Computed values

Task: estimate the rev-vdW-DF2 result for Pb4SiC3 [P3m1] (at 2 GPa).
Answer: density of states within about 0.2 eV of the Fermi level 0.316 states/eV per atom

Task: estimate the PBE result for rhombohedral La2RuAlO6 [No. 148] (uniaxial strain ∥ [0001]: -1%).
Answer: density of states within about 0.2 eV of the Fermi level 0.469 states/eV per atom, spin polarisation near the Fermi level -93.24 %, largest spin moment on one atom 0.738 μB, energy relative to the unstrained cell 0.717 meV/atom and uniaxial stress, positive in tension -1.761 GPa

Task: estimate the PBE result for CoNiSi2 [P21] (on the lattice of RuNiSi2).
Answer: density of states within about 0.2 eV of the Fermi level 0.469 states/eV per atom

Task: estimate the TPSS result for rhombohedral ReIrCu2N6 [No. 148] (at 4 gigapascals).
Answer: density of states within about 0.2 eV of the Fermi level 0.582 states/eV per atom

Q: What does PBE give for hexagonal YSc [No. 187] (+1.5% [0001] uniaxial strain, lateral dimensions fixed)?
A: The density of states within about 0.2 eV of the Fermi level is 1.973 states/eV per atom and the mean Fermi velocity is 2.484 10⁵ m/s.

Q: What does LDA give for rock-salt ZrC [No. 225]?
A: The density of states within about 0.2 eV of the Fermi level is 0.157 states/eV per atom and the mean Fermi velocity is 5.548 10⁵ m/s.

Q: What does revTPSS give for hexagonal TaWSe2Te2 [No. 187] (uniaxial strain ∥ [1-100]: -1%)?
A: The density of states within about 0.2 eV of the Fermi level is 0.564 states/eV per atom.

Q: What does PW91 give for orthorhombic CoP4 [No. 71]?
A: The density of states within about 0.2 eV of the Fermi level is 0.462 states/eV per atom.

Task: estimate the AM05 result for Ru [Fm-3m].
Answer: density of states within about 0.2 eV of the Fermi level 1.010 states/eV per atom and mean Fermi velocity 7.135 10⁵ m/s

Task: estimate the PBE result for trigonal MnRuCo2Sn2 [No. 164] (in the MnRuCo2Ge2 lattice).
Answer: density of states within about 0.2 eV of the Fermi level 0.343 states/eV per atom, spin polarisation near the Fermi level 80.21 % and largest spin moment on one atom 2.992 μB

Task: estimate the PBE result for rhombohedral InGaNAs [No. 160] (under biaxial strain of -2% in the (0001) plane).
Answer: density of states within about 0.2 eV of the Fermi level 0.119 states/eV per atom, energy relative to the unstrained cell 8.957 meV/atom and mean in-plane stress, positive in tension -3.656 GPa

Task: estimate the r2SCAN+rVV10 result for Fe2SeTe [P4mm] (-3.6% biaxial strain in the (001) plane).
Answer: density of states within about 0.2 eV of the Fermi level 0.534 states/eV per atom, mean Fermi velocity 3.491 10⁵ m/s, spin polarisation near the Fermi level 56.29 % and largest spin moment on one atom 2.436 μB

Q: What does PBEsol give for monoclinic PtCuAl5 [No. 8] (in the NiCuAl5 lattice)?
A: The density of states within about 0.2 eV of the Fermi level is 0.319 states/eV per atom.

Task: estimate the PBE result for La2FeAlO6 [I4/m] (remark: doubtful: the run may have ended in a false, metastable or unconverged electronic or spin state).
Answer: density of states within about 0.2 eV of the Fermi level 0.844 states/eV per atom, spin polarisation near the Fermi level -38.80 % and largest spin moment on one atom 2.313 μB

As measured, VN (Fm-3m) has a shear modulus of 142 GPa (NaCl type) and a Young's modulus of 357 GPa (NaCl type). As measured, VN (Fm-3m) has a C12 of 135 GPa (film, line-focus acoustic microscopy). As measured, VN (cubic, Fm-3m) has a C11 of 530 GPa (epitaxial single-crystal film on MgO(001), 1.2 um thick, SAW velocity directional variation).
Task: estimate the r2SCAN result for rock-salt VN [Fm-3m].
Answer: density of states within about 0.2 eV of the Fermi level 0.839 states/eV per atom, mean Fermi velocity 4.345 10⁵ m/s, shear modulus (Hill average) 168.9 GPa, Young's modulus (Hill average) 433.8 GPa, elastic constant C11 652.2 GPa and elastic constant C12 175.6 GPa

Q: What does PBE give for orthorhombic CuO2 [No. 63]?
A: The density of states within about 0.2 eV of the Fermi level is 0.728 states/eV per atom.

Q: What does optB88-vdW give for trigonal WSnSe4 [No. 156] (in the WSnS4 lattice)?
A: The density of states within about 0.2 eV of the Fermi level is 0.246 states/eV per atom.

Task: estimate the LDA result for hexagonal LaAgZn [No. 187] (in the LaAgCu lattice).
Answer: density of states within about 0.2 eV of the Fermi level 0.876 states/eV per atom and mean Fermi velocity 3.831 10⁵ m/s

Task: estimate the LDA result for trigonal MgSnAs2 [No. 156].
Answer: density of states within about 0.2 eV of the Fermi level 0.090 states/eV per atom

Q: What does r2SCAN give for cubic Mg3Sb [No. 221]?
A: The density of states within about 0.2 eV of the Fermi level is 0.382 states/eV per atom, the shear modulus (Hill average) is 21.37 GPa, the Young's modulus (Hill average) is 55.61 GPa, the elastic constant C11 is 72.10 GPa, the elastic constant C12 is 33.98 GPa and the elastic constant C44 is 23.06 GPa.

Q: What does revPBE give for Cd2AsI [P-6m2]?
A: The density of states within about 0.2 eV of the Fermi level is 0.218 states/eV per atom and the mean Fermi velocity is 4.745 10⁵ m/s.

Task: estimate the PBEsol result for tetragonal Cu2In2SnSb [No. 115] (under biaxial strain of +3% in the (001) plane).
Answer: density of states within about 0.2 eV of the Fermi level 0.350 states/eV per atom, energy relative to the unstrained cell 15.49 meV/atom and mean in-plane stress, positive in tension 3.736 GPa

Q: What does PBE+D3(BJ) give for monoclinic SnHfS2Te2 [No. 6]?
A: The density of states within about 0.2 eV of the Fermi level is 0.274 states/eV per atom.

Task: estimate the BLYP result for tetragonal IrCo2Al [No. 123].
Answer: density of states within about 0.2 eV of the Fermi level 1.000 states/eV per atom, mean Fermi velocity 2.689 10⁵ m/s, spin polarisation near the Fermi level 3.89 % and largest spin moment on one atom 1.014 μB